DFT results

GGA-PBE run on BaCd2CSe [P3m1, trigonal], -1% (0001) biaxial strain finished: energy relative to the unstrained cell = 1.431 meV/atom, mean in-plane stress, positive in tension = -0.910 GPa
MACE-MPA-0 (machine-learned potential) run on NaCl-type CaTe finished: volume = 32.8 Å³/atom; vs observed: volume = 31.93 Å³/atom (diffraction)